SnGeSe2, sheet
functional: revTPSS
remark: doubtful
electron affinity: 3.62 eV

calcium fluoride (space group Pmc2_1), +2.25% shear strain between [100] and [010]
functional: PBE
static permittivity: 9.2
expt.: unstrained CaF2 (fluorite, Fm-3m): static permittivity 6.81 (at 1 MHz)

magnesium chloride, 2D sheet
functional: r2SCAN
lattice constant a: 3.626 Å
mean distance to the nearest neighbour: 2.500 Å
height between the outermost atoms: 2.734 Å

TaNb3P4 (space group C2), -1% uniaxial strain along [100]
functional: rev-vdW-DF2
volume: 15.9 Å³ per atom

Hf1 O8 Ti3 (space group C2/m)
functional: PBEsol
hole mass (harmonic mean over directions): 2.999 m_e

niobium nitride (space group P6_3mc)
functional: PBE
volume: 13.2 Å³ per atom
expt.: NbN (Fm-3m): volume 10.47 Å³/atom (diffraction)

WMo3S4Te4 (space group Pm)
functional: HSE06@PBE
theoretical band gap: 1.02 eV

Al2 Os1 (space group Immm)
functional: WC
density of states within about 0.4 eV of the Fermi level: 0.672 states/eV per atom
largest spin moment on one atom: 0.000 μB

Fe2 Pd1 Pt1 (space group Pmm2), spins ferromagnetic
functional: r2SCAN
density of states within about 0.4 eV of the Fermi level: 0.632 states/eV per atom
spin polarisation near the Fermi level: -54.17 %
largest spin moment on one atom: 3.265 μB

Mn2 Ti1 (space group P6_3/mmc), -1.5% biaxial strain in the (0001) plane
functional: rSCAN
density of states within about 0.4 eV of the Fermi level: 1.179 states/eV per atom

Ni2 Pd1 Pt1 (space group C2/m)
functional: PBEsol
lattice constant a: 8.488 Å
lattice constant b: 2.667 Å
lattice constant c: 4.622 Å
density: 13.52 g/cm³
mean distance to the nearest neighbour: 2.583 Å
β of the conventional cell: 100.4 °

titanium orthosilicate (space group P-3m1), at 4 GPa
functional: PET-OMat-S (machine-learned potential)
volume: 19.9 Å³ per atom

ReSSe (space group P-3m1)
functional: vdW-DF-cx
energy of formation: -0.35 eV per atom

Mn1 O6 Sr2 Ti1 (space group P4/mmm), -0.8% biaxial strain in the (001) plane
functional: PBE
remark: not the ground state
net moment: 0.30 μB per atom

Cr1 Ge2 Si2 W1 (space group Amm2), +1% biaxial strain in the (100) plane
functional: MACE-MPA-0 (machine-learned potential)
energy relative to the unstrained cell: 3.612 meV/atom
mean in-plane stress, positive in tension: 4.005 GPa

Cl6 Cs1 Rb1 Ti1 (space group F-43m)
functional: SevenNet-0 (machine-learned potential)
volume: 31.5 Å³ per atom